Calculations on Cr3Co4Zn (R-3m) with MACE-MPA-0 (machine-learned potential) yield an energy of formation of 0.12 eV per atom.

Calculations on CaCo3B (Pm-3m) with r²SCAN+rVV10 yield an energy of formation of 0.16 eV per atom.

When Ta2Al (P42/mnm) is measured, the formation enthalpy is -34.2 kJ/mol (298 K, Knudsen effusion mass spectrometry). Calculations on Ta2Al (P63/mmc) with r2SCAN yield an energy of formation of -0.16 eV per atom.

With SevenNet-0 (machine-learned potential), we obtain for Mg2Pt3As (R-3m) an energy of formation of -0.62 eV per atom.

Calculations on Pb4ZnS4Se (R3m) with MACE-MPA-0 (machine-learned potential) yield an energy of formation of -0.43 eV per atom.

Calculations on WMoGe2Si2 (Amm2) with HSE06 (remark: doubtful: it includes the strain energy of another functional's geometry) yield an energy of formation of -0.24 eV per atom.

Calculations on HfGa2Al (I4/mmm) with TM yield an energy of formation of -0.43 eV per atom.

With PET-OMat-S (machine-learned potential), we obtain for ordered Mg0.5Zn0.5S0.875Se0.125 (P3m1) an energy of formation of -1.08 eV per atom.

With r2SCAN, we obtain for Cd2ZnS2Te (P3m1) an energy of formation of -0.66 eV per atom.

Measurements on LaMg (β-brass type, Pm-3m) find a formation enthalpy of -24.3 kJ/mol (292 K). Calculations on LaMg (Cmcm) with PBEsol yield an energy of formation of 0.08 eV per atom.

Calculations on inverse Heusler Fe2NiSi with PBEsol yield an energy of formation of -0.34 eV per atom.

Calculations on In4Al3P6Bi (Cm) with r²SCAN+D3(BJ)-ATM (remark: doubtful: it includes the strain energy of another functional's geometry) yield an energy of formation of -0.41 eV per atom.

Calculations on HfNbPtSe6 (P3m1) with r²SCAN+rVV10 yield an energy of formation of -0.96 eV per atom.

Calculations on RhAg5 (P4/mmm) with AM05 (remark: doubtful: it includes the strain energy of another functional's geometry) yield an energy of formation of 0.13 eV per atom.

With TM, we obtain for PbTl2Se2O8 (R-3m) an energy of formation of -0.98 eV per atom.

In experiments on TiSi (Pnma), the formation enthalpy is -145 kJ/mol (direct reaction calorimetry). With TM, we obtain for TiSi (titanium monosilicide) (P6_3/mmc) an energy of formation of -0.64 eV per atom.

Calculations on ordered SnS1.25Se0.75 (Pm) with HSE06+D3(BJ) yield an energy of formation of -0.55 eV per atom.

With LAK, we obtain for Sr2V2O7 (strontium pyrovanadate) (C2/m) (remark: doubtful: it includes the strain energy of another functional's geometry) an energy of formation of -3.07 eV per atom.

With LDA, we obtain for CaLaSe2 (P4/mmm) an energy of formation of -2.04 eV per atom.

Calculations on ordered GaTe0.125Se0.875 (P3m1) with LDA (remark: doubtful: it includes the strain energy of another functional's geometry) yield an energy of formation of -0.50 eV per atom.

Calculations on ordered CdSn0.5Si0.5As2 (I-42m) with HSE06 yield an energy of formation of -0.16 eV per atom.

With PBEsol, we obtain for VMo (P4/mmm) (SL with (m, n) = (3, 3)) an energy of formation of -0.08 eV per atom.

With r2SCAN, we obtain for SrAuBi (I4_1md) an energy of formation of -0.76 eV per atom.

Calculations on Y2ZnAl3 (P6_3/mmc) with LDA yield an energy of formation of -0.51 eV per atom.

With r²SCAN+D3(BJ)-ATM, we obtain for Ba3HfTi2O9 (P-3m1) an energy of formation of -3.53 eV per atom.

Calculations on GaAl3N2Sb2 (Cmm2) with PBEsol yield an energy of formation of -0.33 eV per atom.

Experiment gives K2UO4 (I4/mmm) a formation enthalpy of -1920.7 kJ/mol, or -2.8438 eV/atom (298.15 K, solution calorimetry). With BLYP, we obtain for K2UO4 (potassium uranate) (I4/mmm) (remark: doubtful: it includes the strain energy of another functional's geometry) an energy of formation of -2.85 eV per atom.

With vdW-DF-cx, we obtain for NiIn4Cu2 (I4/mmm) (remark: doubtful: it includes the strain energy of another functional's geometry) an energy of formation of 0.03 eV per atom.

With PET-OMat-S (machine-learned potential), we obtain for ScTa3Zr2 (P-62m) an energy of formation of 0.21 eV per atom.

With r2SCAN, we obtain for Sc2Hf2O7 (C2/m) an energy of formation of -3.67 eV per atom.

Calculations on Sc5N4 (R-3m) with rev-vdW-DF2 (remark: doubtful: it includes the strain energy of another functional's geometry) yield an energy of formation of -1.92 eV per atom.

Calculations on BaAu2 (P6/mmm) with PET-OMAD-S (machine-learned potential) yield an energy of formation of -0.64 eV per atom.